Calculated properties

CsGaS2-mC16 (space group C2/c), (001) surface, 11.0 Å film by HSE06@PBE -> calculated smallest direct gap 3.676 eV
Ag, slab cut parallel to the (10-10) plane, about 7 Å thick by LDA (VWN) (remark: doubtful) -> density of states within about 0.2 eV of the Fermi level 0.267 states/eV per atom
trigonal VMoN2(10-10) slab (space group P-3m1), 7.2 Å film by DFT (PBEsol) -> mean distance to the nearest neighbour 2.013 Å, distance between the film's outermost nuclei 6.050 Å, shortest distance between two atoms 1.953 Å
tetragonal Bi4O4BrCl3 (space group I4mm) by PBE+D3(BJ) -> formation energy -1.4 eV/atom
cubic diamond (C), (111) slab, 8.2 Å film, hydrogen-capped by r2SCAN meta-GGA -> ionization potential 3.7 eV
monoclinic BiSbSeTe2 (space group C2/m), 2D form, 2 layers by PBE+D3(BJ) -> cleavage energy 0.4 J/m2
ZrS, slab cut parallel to the (10-10) plane, about 12 Å thick by DFT (PBEsol) -> work function 3.8 eV
delafossite CuInO2 (space group R-3m), Mg substituting for Cu, 1 in 7 by DFT (PBE) -> substitution energy -2.0 eV
chalcopyrite ZnSnSb2 by r2SCAN meta-GGA -> calculated gap between filled and empty levels 0.146 eV
monoclinic Ni3CuAuAg3Sn4 (space group P2/m) by BLYP -> volume 19 Å³/atom
tetragonal MnFe(101) slab (space group P4/mmm), 5.9 Å film by DFT (PBEsol) (remark: doubtful) -> calculated band gap 0.0 eV
FeCo2Pd (space group P4mm), (110) surface, 7.5 Å film by DFT (PBE) -> calculated band gap 0.0 eV
TiGeSi (space group Fdd2), (100) surface, 3.7 Å film by PET-OMAD-S (machine-learned potential) -> surface energy 1.8 J/m2
TiN by DFT (PBE) -> density of states within about 0.2 eV of the Fermi level 0.408 states/eV per atom, mean Fermi velocity 7.221 10⁵ m/s
monoclinic PdNb2S6 (space group C2/m), 2D form, 1 layer by PET-OMAD-S (machine-learned potential) (remark: doubtful: it includes the strain energy of another functional's geometry) -> formation energy -0.9 eV/atom
Al(110) slab, 17.0 Å film by PBEsol+D3(BJ) -> work function 4.1 eV [measured: work function = 4.28 eV (fcc, (110) face)]
monoclinic TiSiCO6 (space group P2) by MACE-MPA-0 (machine-learned potential) -> formation energy -2.3 eV/atom
tetragonal ScPO4(100) slab (space group I-4), 8.6 Å film by r2SCAN meta-GGA -> surface energy 0.9 J/m2
iseite (Mn2Mo3O8) by DFT (PBEsol) (remark: not the ground state; doubtful: this method may have relaxed the cell to another structure than the given one) -> lattice constant a 5.750 Å, lattice constant c 10.62 Å [measured: a = 5.795 Å (Zn2Mo3O8 type, hexagonal)]
PtPdNi2Si2Ge2 (space group Pm) by r2SCAN meta-GGA -> density of states within about 0.4 eV of the Fermi level 0.317 states/eV per atom, energy of mixing from PtPdNi2Ge4 and PtPdNi2Si4 in the Pm structure 11.53 meV/atom
tetragonal TiNbN2(001) slab (space group I41/amd), 10.7 Å film by DFT (PBEsol) -> work function 3.2 eV
trigonal PtSeTe (space group P3m1) by r2SCAN+rVV10 (remark: doubtful) -> density of states within about 0.4 eV of the Fermi level 0.295 states/eV per atom
CoAl3 (space group P4/mmm), neutral Co vacancy, 32-atom cell, Co-rich by DFT-LDA -> formation energy 1.5 eV
fluorite SrF2 (space group Fm-3m) by HSE06@PBE -> calculated smallest direct gap 9.488 eV